DFT results

According to r2SCAN+rVV10, BiInS2 (space group Cmcm) has a G-modulus of 14 GPa and an E-modulus of 39 GPa.
According to r2SCAN+rVV10, SrPb2Bi (space group P4/mmm, no. 123) has a G-modulus of 15 GPa and an E-modulus of 41 GPa.
According to r²SCAN, Fe15Pt40In (space group P1, no. 1) has a G-modulus of 66 GPa and an E-modulus of 181 GPa.
Measurements on ZrCo (Pm-3m) find a shear modulus of 49.2 GPa (polycrystal, 296 K, ultrasonic) and a Young's modulus of 132 GPa (polycrystal, 296 K, ultrasonic). At the r²SCAN level, B2 ZrCo (space group Pm-3m) shows a G-modulus of 68 GPa and an E-modulus of 173 GPa.
At the r2SCAN+D4 level, YCl (space group R-3m) shows a G-modulus of 13 GPa and an E-modulus of 33 GPa.
At the r²SCAN level, Mn31MoN32 (space group I4/mmm) shows a G-modulus of 124 GPa and an E-modulus of 311 GPa.
At the r²SCAN level, NiNbO4 (space group C2/m, no. 12) shows a G-modulus of 49 GPa and an E-modulus of 135 GPa.
According to GGA-PBEsol, Cr5Si (space group P-3m1, no. 164) has a G-modulus of 120 GPa and an E-modulus of 314 GPa.
Experiment gives Sb2Te3 (R-3m) a shear modulus of 18 GPa (polycrystal, 300 K, resonant ultrasound) and a Young's modulus of 45 GPa (polycrystal, 300 K, resonant ultrasound). According to r2SCAN+D4, Sb2Te3 (antimony(III) telluride) (space group C2/m, no. 12) has a G-modulus of 8 GPa and an E-modulus of 21 GPa.
At the r²SCAN level, Ta2Ru3Sn2 (space group R3m, no. 160) shows a G-modulus of 101 GPa and an E-modulus of 262 GPa.
At the r²SCAN level, KAg3Mn(CN)6 (space group P312) shows a G-modulus of 8 GPa and an E-modulus of 22 GPa.
According to r²SCAN, YZr3N4 (space group R-3m, no. 166) has a G-modulus of 154 GPa and an E-modulus of 381 GPa.